Simulation summary

formula  space group  system  measured  functional  remark  result
ordered Zr₀.₅Ti₀.₅H  Pmmm  +1% uniaxial strain along [010]  -  GGA-PBEsol  -  a 3.020 Å; unit cell dimension b 3.130 Å; c lattice constant 4.741 Å; D_calc 5.228 g/cm^3; mean nearest-neighbor separation 1.906 Å; d_min(Zr–first shell) 2.015 Å
NiAs-type MoN  -  +1.5% shear strain between [0001] and [11-20]  -  GGA-PBEsol  -  DOS within ~0.2 eV of EF 0.462 states/eV per atom; Fermi velocity averaged over the Fermi surface 7.000 10⁵ m/s; strain energy 2.099 meV per atom; shear stress 4.517 GPa
Ga6AlSb7  Imm2  +0.5% biaxial strain in the (001) plane  -  GGA-PBEsol  -  strain energy 0.316 meV per atom; mean biaxial stress (tension positive) 0.410 GPa
Al₂PCl  Pmn2₁  -  -  GGA-PBE  -  minimum optical phonon frequency ω_min at the Γ point (imaginary modes negative) 47.93 cm⁻¹; orientationally averaged electronic relative permittivity εr,∞ 6.944; long-wavelength index of refraction (isotropic average) 2.635
Ti₃TaCo₁₂  R3̄m  -1.2% biaxial strain in the (0001) plane  -  EAM (force field)  -  strain energy 3.839 meV per atom; mean biaxial stress (tension positive) -4.192 GPa
19H-SiC  P3m1  +1.5% biaxial strain in the (11-20) plane  unstrained SiC (4H, P63mc): band gap = 3.2 eV (300 K)  GGA-PBEsol  -  theoretical electronic band gap 1.69 eV
α-GeTe  R3m  -  formation enthalpy = -33.5 kJ/mol  GGA-PBE  -  formation energy -0.10 eV/atom
Bi₃V₃N₈  Pm  -  -  PET-OMat-S (machine-learned potential)  -  formation energy -0.02 eV/atom
PtNiSi2  Pmn21  -  -  GGA-PBEsol  -  d_max from Si to its first coordination shell 2.734 Å
Pt₃Fe  P4/mmm  +3.6% biaxial strain in the (001) plane  unstrained Pt3Fe (isoferroplatinum, Pm-3m): density = 18.41 g/cm³ (calculated from X-ray cell)  GGA-PBE  -  a 4.059 Å; c lattice constant 3.703 Å; D_calc 17.45 g/cm^3; mean nearest-neighbor separation 2.747 Å; d_min(Pt–first shell) 2.747 Å; d_max from Pt to its first coordination shell 2.870 Å
BaSrHf2O6  P4/mmm  P4/mmm order with 67% unlike pairs  -  GGA-PBEsol  doubtful: it includes the strain energy of another functional's geometry  ΔE relative to the Fm3̄m configuration -1.630 meV per atom
ZrMoS₄  P6̄m2  +1.5% uniaxial strain along [11-20]  -  PBE+D3(BJ)  -  c lattice constant 12.00 Å; D_calc 4.489 g/cm^3; mean nearest-neighbor separation 2.482 Å; d_min(Zr–first shell) 2.527 Å; d_max from Zr to its first coordination shell 2.529 Å; ⟨ε⊥⟩ -0.389 %
In2GaSb3  P3m1  -1% uniaxial strain along [0001]  -  SevenNet-l3i5 (machine-learned potential)  -  V/N 34.3 Å^3/atom
Rb₂ScAgCl₆  P4/mmm  +2% uniaxial strain along [110]  -  SevenNet-l3i5 (machine-learned potential)  -  V/N 29.4 Å^3/atom
Mg₂FeH₆  Fm3̄m  -  volume = 7.38 Å³/atom (diffraction)  r²SCAN  -  V/N 7.2 Å^3/atom
HfReS₂Te₂  Imm2  -2% biaxial strain in the (001) plane  -  GGA-PBE  -  DOS within ~0.4 eV of EF 0.446 states/eV per atom; strain energy 5.492 meV per atom; mean biaxial stress (tension positive) -1.867 GPa
ordered Ge₀.₇₅Si₀.₂₅O₂  Cmmm  +1.5% biaxial strain in the (100) plane, other dimensions held  -  GGA-PBE  -  mean nearest-neighbor separation 1.863 Å; d_min(O–first shell) 1.821 Å; d_max from O to its first coordination shell 1.988 Å
tetragonal PbTiO₃  P4mm  -0.8% biaxial strain in the (110) plane  unstrained PbTiO3 (P4mm): volume = 12.66 Å³/atom (90 K, diffraction)  PBE+U  -  V/N 13.7 Å^3/atom
GeSi₂O₆  C2  -0.75% biaxial strain in the (100) plane  -  GGA-PBE  -  d_max from Si to its first coordination shell 1.647 Å; lattice strain Δd/d0 of the (100) planes 0.436 %
ordered Si₀.₅Sn₀.₅  P3m1  -0.5% biaxial strain in the (0001) plane  -  GGA-PBEsol  -  V/N 26.6 Å^3/atom
Ta₃MoO₆  R3  +0.5% uniaxial strain along [0001]  -  GGA-PBE  -  DOS within ~0.2 eV of EF 0.533 states/eV per atom
ordered Na₀.₅Li₀.₅C  C2/c  +0.75% biaxial strain in the (001) plane  -  MACE-MPA-0 (machine-learned potential)  -  strain energy 0.460 meV per atom; mean biaxial stress (tension positive) 0.670 GPa
SbB₃P₄  R3m  at 3 GPa  -  GGA-PBE  -  a 3.168 Å; c lattice constant 39.74 Å; D_calc 4.010 g/cm^3; mean nearest-neighbor separation 2.024 Å
Al₃AsSb₂  Imm2  -  -  LDA  -  directionally averaged hole effective mass (harmonic mean) 0.181 m0